When PbS5Zn4 (space group I-4m2) is calculated with DFT (r2SCAN), the density is 4.735 g/cm³, the mean distance to the nearest neighbour is 2.391 Å, the lattice constant a is 3.892 Å, the lattice constant c is 29.12 Å and the mean distance from the S site to its first shell of neighbours is 2.346 Å. When CMo2N3Zr2 (space group Imm2) (ε_[010] = +1%, uniaxial) is calculated with SevenNet-l3i5 (machine-learned potential), the volume is 11.8 Å³ per atom. We ran rev-vdW-DF2 on WVSe4 (space group Cmm2) and found that its energy of formation is -0.61 eV per atom. We ran hybrid DFT (HSE06) on InScAl2N4 (space group I-4m2) (on the lattice of YScAl2N4) and found that its calculated smallest direct gap is 2.785 eV and its hole mass (harmonic mean over directions) is 0.412 m_e. When Cr4TaTi (space group F-43m) is calculated with DFT (r2SCAN), the lattice constant a is 6.843 Å, the density is 9.054 g/cm³ and the mean distance to the nearest neighbour is 2.558 Å. When a sheet of AgF (argentous fluoride) (biaxial in-plane strain ε = +2%) is calculated with DFT (r2SCAN), the electron affinity is 5.17 eV. When AlMo6Nb (space group P4/mmm) is calculated with DFT (r2SCAN), the reflectance at 589 nm is 60.66 %, the refractive index at 589 nm is 3.650, the extinction coefficient at 589 nm is 3.936, the refractive index at 193 nm is 1.022 and the extinction coefficient at 193 nm is 2.971. We ran DFT (PBEsol) on Cu2V (space group Immm) and found that its density of states within about 0.4 eV of the Fermi level is 0.855 states/eV per atom, its shear modulus (Hill average) is 51.61 GPa, its Young's modulus (Hill average) is 141.6 GPa, its highest zone-centre vibration of the computed cell is 292.2 cm⁻¹, its Poisson's ratio (Hill average) is 0.372 and its longitudinal speed of sound in a polycrystal is 5.514 km/s. We ran MACE-MPA-0 (machine-learned potential) on rock-salt zirconium monosulfide (space group Fm-3m) and found that its volume is 17.9 Å³ per atom. Measurements on ZrS (P4/nmm) find a volume of 19.88 Å³/atom (diffraction). We ran DFT (PBEsol) on FeCo3Au3 (space group Cm) (-1.5% uniaxial strain along [100]) and found that its lattice constant a is 11.01 Å, its lattice constant b is 2.765 Å, its lattice constant c is 6.590 Å, its density is 14.44 g/cm³, its mean distance to the nearest neighbour is 2.481 Å and its shortest distance from Au to its first shell of neighbours is 2.618 Å. When a sheet of ordered Hf0.25Zr0.25Ti0.5Se2 (in-plane uniaxial ε = +1%, ⊥ shortest lattice translation) is calculated with DFT (LDA) (remark: doubtful), the work function is 5.63 eV. When Co3FeSi2 (space group C2/m) (at 10 GPa) is calculated with DFT (PBEsol), the net moment is 0.58 μB per atom.